Task: estimate the r2SCAN result for BaTeWO<sub>6</sub> (space group P3).
Answer: lattice parameter along the a axis 5.661 Å, unit-cell parameter c 5.283 Å and calculated density 6.171 g/cc

Task: estimate the PBEsol result for Cd<sub>3</sub>MgS<sub>4</sub> (space group R3m).
Answer: calculated direct band gap 1.344 eV

Task: estimate the PBEsol result for Co<sub>3</sub>Mo (space group P-6m2).
Answer: net spin moment 0.95 μ_B/atom

Task: estimate the r2SCAN result for Tl2Co2Ga2O9 (space group Pbam).
Answer: largest atomic spin magnetic moment 0.060 Bohr magnetons

Q: What does EAM (force field) give for Ni<sub>9</sub>Pt<sub>2</sub>Co (space group P-3m1) ((0001)-plane biaxial strain: -0.5%)?
A: The cell volume per atom is 11.2 Å3/atom.

Task: estimate the r2SCAN result for Al<sub>4</sub>Cu<sub>4</sub>NiCo (space group Cm) (-0.5% uniaxial deformation along [001]).
Answer: maximum first-shell bond length around cobalt 2.710 Å and mean ε<sub>trans</sub> 0.144 %

Task: estimate the r²SCAN+rVV10 result for CoGe<sub>2</sub>F<sub>6</sub> (space group P-1).
Answer: net spin moment 0.33 μ_B/atom

Q: What does PET-MAD-S 1.6 (machine-learned potential) give for Mg<sub>2</sub>BeTe<sub>2</sub>Se (space group Cm)?
A: The lowest optical phonon frequency at Γ (imaginary shown as negative) is 38.08 1/cm.

Q: What does LDA (VWN) give for Ni<sub>2</sub>ScB<sub>2</sub>C (space group I4/mmm)?
A: The average DOS within approximately ±0.4 eV of the Fermi level is 0.446 states/eV per atom.

Task: estimate the LDA result for Rh<sub>3</sub>CaSi<sub>2</sub> (space group P6/mmm).
Answer: ΔE<sub>f</sub> -0.95 eV atom⁻¹

Q: What does LDA give for Rh<sub>3</sub>PdCa<sub>2</sub>Ge<sub>2</sub>P<sub>2</sub> (space group C2)?
A: The average DOS within approximately ±0.2 eV of the Fermi level is 0.560 states/eV per atom.

Q: What does r2SCAN give for SnInAg (space group P4mm) (at p = 4 GPa) (remark: doubtful: the k-mesh, or the interpolation on it, may be too coarse)?
A: The lattice parameter along the a axis is 3.152 Å and the unit-cell parameter c is 13.18 Å.

Task: estimate the r2SCAN result for Ga<sub>2</sub>HgCoSr (space group P4/mmm).
Answer: cell volume per atom 21.4 Å3/atom

Task: estimate the B3PW91 result for ZrSeS (space group P-3m1).
Answer: calculated E<sub>gap</sub> 1.32 eV
Experimentally, ZrSeS (alloy, P-3m1) has a band gap of 1.32 eV (optical absorption).

Q: What does r2SCAN give for FeAl<sub>2</sub>Mg<sub>2</sub>S<sub>6</sub> (space group C2/m)?
A: The average DOS within approximately ±0.4 eV of the Fermi level is 0.235 states/eV per atom, the spin polarization near the Fermi level is -99.76 % and the largest atomic spin magnetic moment is 3.490 Bohr magnetons.

Task: estimate the PBEsol result for Fe<sub>2</sub>Sr<sub>2</sub>NaN<sub>3</sub> (space group C2/c) (-4.5% uniaxial deformation along [100]) (remark: doubtful: the gap is so narrow that the bands may be inverted).
Answer: electron effective mass 2.82 m₀

Q: What does PBEsol+DMFT give for Ru4IrCoSi2 (space group P-4m2)?
A: The largest paramagnetic-state d-shell local moment at long times is 0.588 Bohr magnetons, the largest instantaneous d-shell magnetic moment is 1.559 Bohr magnetons and the quasiparticle mass enhancement is 1.461.

Task: estimate the PBEsol result for Ga<sub>2</sub>Zn<sub>3</sub>CdAg<sub>2</sub>S<sub>8</sub> (space group P1) (at p = 6 GPa).
Answer: hole effective mass m<sub>h</sub>* harmonically averaged over directions 0.454 m₀

Q: What does vdW-DF2 give for Rb<sub>2</sub>SiH<sub>6</sub> (space group Fm-3m) (-3% (111) biaxial strain, out-of-plane dimension fixed)?
A: The hole effective mass m<sub>h</sub>* harmonically averaged over directions is 1.418 m₀.

Q: What does PBEsol give for CdRb<sub>2</sub>GeSe<sub>4</sub> (space group I-4)?
A: The hole effective mass m<sub>h</sub>* harmonically averaged over directions is 0.646 m₀ and the median optical excitation energy is 4.785 eV.

Q: What does PBEsol+D3(BJ) give for Au<sub>2</sub>SiSe<sub>3</sub> (space group Cmc2<sub>1</sub>)?
A: The calculated E<sub>gap</sub> is 1.14 eV.

Task: estimate the r2SCAN result for Sr4Cr3O10 (space group I4/mmm) (remark: not the ground state; doubtful: the cell may not be fully relaxed).
Answer: lattice parameter along the a axis 3.813 Å, unit-cell parameter c 27.89 Å, calculated density 5.460 g/cc, ⟨d<sub>NN</sub>⟩ 2.063 Å, distance from oxygen to the closest atom in its first coordination shell 1.860 Å and maximum first-shell bond length around oxygen 2.021 Å

Task: estimate the MACE-MPA-0 (machine-learned potential) result for GaMo<sub>2</sub>C (space group C2/m).
Answer: polycrystalline shear modulus in the Voigt-Reuss-Hill approximation 58.51 GPa, Young's modulus E in the Hill approximation 156.5 GPa, energy per atom referenced to the P63/mmc structure 50.22 meV per atom, Poisson's ratio (Voigt–Reuss–Hill average) 0.337, polycrystalline longitudinal sound velocity 5.305 km s⁻¹ and shear sound speed (polycrystalline) 2.630 km s⁻¹

Q: What does GAM give for CuAuBr<sub>6</sub> (space group R-3) ((0001)-plane biaxial strain: -2%)?
A: The cell volume per atom is 29.6 Å3/atom.